Calculated properties

Ra$_2$ZnSO$_6$ in Fm$\bar{3}$m was studied in PBEsol, where its calculated VBM–CBM gap equals 0.00 eV.

NiRhF$_6$ in R$\bar{3}$ was studied in PBEsol, where its V/N equals 11.7 Å³ per atom.

NiRh$_2$Ga$_3$ in P4/mmm was studied in LDA (VWN), where its density of states within about 0.2 eV of the Fermi energy equals 0.495 states/eV per atom.

Within PBEsol, BaAuH$_3$ in R3m is found to have a C$_{13}$ of 15.38 GPa, a C$_{33}$ of 39.07 GPa, a C$_{44}$ of 9.89 GPa, a Voigt-Reuss-Hill Poisson ratio ν$_{VRH}$ of 0.295, a speed of sound (longitudinal, polycrystalline) of 2.614 km/s and an isotropic aggregate V$_S$ of 1.410 km/s.

Within PBEsol+DMFT, Au8Mn3Cu in C2/m is found to have a largest screened d-shell local moment in the paramagnetic phase of 3.911 μ_B and a largest equal-time local magnetic moment of any d shell of 3.994 μ_B.

Within r2SCAN, Lu$_2$SiSe in R$\bar{3}$m is found to have a (ρλ)_ab of 46.97 10⁻¹⁶ Ω m².

TiCoAg in I4mm was studied in BLYP, where its density of states within about 0.2 eV of the Fermi energy equals 0.615 states/eV per atom and its ⟨v$_F$⟩ equals 2.590 10⁵ m/s.

Within PET-OMAD-S (machine-learned potential), Ag$_2$ZnGeTe$_4$ in I$\bar{4}$ is found to have an incompressibility of 47 GPa.

Within r2SCAN-L, YSc$_4$InN$_6$ in P$\bar{3}$m1 is found to have a calculated VBM–CBM gap of 0.61 eV.

Hf2PtSi2 in Immm was studied in r2SCAN, where its V/N equals 16.4 Å³ per atom.

Within r2SCAN+SOC, Hf$_2$GeN in P6$_3$/mmc is found to have a heat of formation of -1.18 eV atom⁻¹.

Within r2SCAN, Rb$_2$TeS$_2$ in Cmc2$_1$ ((001) in-plane biaxial strain of +2%) is found to have a minimum optical phonon frequency ω$_{min}$ at the Γ point (imaginary modes negative) of 38.97 1/cm, a ⟨ε$_∞$⟩ of 4.534 and an orientationally averaged refractive index in the long-wavelength limit of 2.129.

galena (lead monosulfide) in Fm$\bar{3}$m (+1% uniaxial deformation along [110], cell otherwise fixed) was studied in HSE06, where its avg. NN distance r$_{NN}$ equals 2.984 angstrom, its distance from sulfur to the closest atom in its first coordination shell equals 2.984 angstrom and its maximum first-shell bond length around sulfur equals 2.999 angstrom.

ScAlSi in I4/mmm was studied in PET-OMat-S (machine-learned potential) (remark: without LO-TO splitting), where its ω$_{max}$(Γ) equals 344 1/cm.

TeO3 in R-3c (+0.8% biaxial strain in the (10-10) plane) was studied in rMS-RPBEl, where its V/N equals 12.3 Å³ per atom. As measured, unstrained TeO3 (R-3c) has a volume of 11.27 Å³/atom (diffraction).

Within r2SCAN, SnZnSe$_2$ in P6$_3$mc (remark: doubtful: it includes the strain energy of another functional's geometry) is found to have a heat of formation of -0.51 eV atom⁻¹.